tetradymite-type Bi2Te2Se in R-3m (+3% uniaxial strain along [1-100]) was studied in r²SCAN+D3(BJ), where its lattice constant a equals 4.393 Å, its unit cell dimension c equals 30.41 Å, its ρ equals 7.507 g/cm3, its average nearest-neighbor distance equals 3.057 Å, its shortest Te nearest-neighbour distance equals 3.046 Å and its longest center-to-vertex distance in the Te coordination polyhedron equals 3.063 Å. In experiments on unstrained Bi2Te2Se (R-3m), a = 4.281, c = 29.922 Å (powder X-ray diffraction). In experiments on unstrained Bi2Te2Se (kawazulite, R-3m), the density is 8.08 g/cm³ (calculated from X-ray cell). Within r2SCAN, AuGeSb in P3m1 is found to have a lattice constant a of 3.906 Å, a unit cell dimension c of 4.972 Å, a ρ of 9.894 g/cm3, an average nearest-neighbor distance of 2.699 Å and an average distance between Sb and its 6 nearest neighbours of 2.883 Å. Mg2STe in P3m1 was studied in r2SCAN, where its lattice constant a equals 4.286 Å, its unit cell dimension c equals 6.975 Å, its ρ equals 3.117 g/cm3, its average nearest-neighbor distance equals 2.537 Å, its shortest S nearest-neighbour distance equals 2.441 Å and its longest center-to-vertex distance in the S coordination polyhedron equals 2.548 Å. hexagonal zirconium monoxide in P$\bar{6}$2m was studied in r2SCAN, where its lattice constant a equals 5.283 Å, its unit cell dimension c equals 3.194 Å, its ρ equals 6.918 g/cm3 and its average nearest-neighbor distance equals 2.184 Å. palladium(II) selenide in P4$_2$/mmc (pressure: 6 GPa) was studied in PBEsol, where its lattice constant a equals 3.512 Å, its unit cell dimension c equals 6.491 Å, its ρ equals 7.692 g/cm3, its average nearest-neighbor distance equals 2.391 Å, its shortest Pd nearest-neighbour distance equals 2.391 Å and its longest center-to-vertex distance in the Pd coordination polyhedron equals 2.391 Å. When PdSe (P42/m) at ambient pressure is measured, the density is 7.8 g/cm³. Pb$_4$CdTe$_5$ in I4/m was studied in HSE06, where its lattice constant a equals 10.15 Å, its unit cell dimension c equals 6.471 Å, its ρ equals 7.873 g/cm3 and its average nearest-neighbor distance equals 3.121 Å. Within r2SCAN, GeSi$_7$ in R3 is found to have a lattice constant a of 9.448 Å, a unit cell dimension c of 5.780 Å, a ρ of 3.002 g/cm3 and an average nearest-neighbor distance of 2.330 Å. Within PBEsol, Cd$_2$Sn$_2$PAs$_3$ in C2 is found to have a lattice constant a of 13.30 Å, a b lattice parameter of 6.066 Å, a unit cell dimension c of 6.032 Å, a ρ of 5.483 g/cm3, an average nearest-neighbor distance of 2.570 Å and an angle between the a and c axes of the conventional cell of 116.7 °.